crystal  symmetry  case  method  remark  result  experiment
CoCuSn2  No. 164  (10-10) facet, t_film = 10.3 Å  RPBE  -  work function 3.94 eV  -
ordered Si0.5Ge0.25Sn0.25  No. 156  neutral Sn vacancy defect, relative to the pure elements, supercell of 36 atoms  SCAN  doubtful: it includes the strain energy of another functional's geometry  E_form 1.41 eV  -
Ti2VFe3  No. 164  -  GGA-PBEsol  -  D_calc 7.236 g/cc; mean nearest-neighbor separation 2.473 Å; lattice constant a 4.080 Å; c 5.001 Å; average distance between Ti and its 8 nearest neighbours 2.503 Å; average distance between V and its 8 nearest neighbours 2.493 Å  -
ordered In0.5Al0.5Sb  No. 156  (11-20) facet, t_film = 6.7 Å  r²SCAN  -  surface energy γ 0.49 J m-2  -
Si2CGe  No. 156  (11-20) facet, t_film = 6.8 Å  PET-MAD-S 1.6 (machine-learned potential)  -  surface energy γ 0.50 J m-2  -
GaAl3N4  P3m1  (11-20) surface, 4.7 Å film  HSE06@PBE  -  computed E_g (direct) 2.947 eV  Al0.75Ga0.25N (alloy, wurtzite, P63mc): band gap 5.25 eV (film, 300 K, deep-UV photoluminescence)
C11b NbSi2  -  (0 0 1) facet, t_film = 16.3 Å  PW91  -  work function 4.28 eV  NbSi2 (P6222): work function 4.18 eV (298 K)
Hf2Zr3TaN6  No. 156  substitutional Nb on the Hf site (site 2 of 2), 25% Nb substitution  GGA-PBE  -  density of states within about 0.4 eV of the Fermi energy 0.330 states/eV per atom  -
PtPdSi  F-43m  neutral Si vacancy, 24-atom cell  GGA-PBE  doubtful  density of states within about 0.4 eV of the Fermi energy 0.302 states/eV per atom  -
KBiS2  -  (11-20)-cut slab, around 10 angstroms thick, outermost potassium swapped out for rubidium  HSE06@PBE  -  E_vac − E_VBM 4.57 eV  -
SnHfO4  No. 65  (1 0 0) facet, t_film = 10.2 Å  DFT-LDA  doubtful: it includes the strain energy of another functional's geometry  surface energy γ 1.31 J m-2  -
PdPtGe  No. 1  neutral Pt antisite on the Pd site (site 1 of 3), 27-atom simulation cell  r²SCAN  -  density of states within about 0.4 eV of the Fermi energy 0.216 states/eV per atom  -
HfZr2Se6  R-3  -  PBE+D3(BJ)  -  lattice constant a 6.459 Å; c 18.16 Å; D_calc 6.339 g/cc; mean nearest-neighbor separation 2.670 Å; mean interlayer distance 6.053 Å  -
K3P  No. 194  (10-11) facet, t_film = 8.9 Å  GGA-PBE  doubtful: the gap is so narrow that the bands may be crossed or inverted  computed E_g (direct) 0.035 eV  -
TaWGeSi3  No. 38  (0 1 0) facet, t_film = 6.9 Å  GGA-PBE  -  density of states within about 0.2 eV of the Fermi energy 0.672 states/eV per atom  -
In2GaNAs2  No. 156  -  GGA-PBE  -  lattice constant a 3.992 Å; c 9.914 Å  -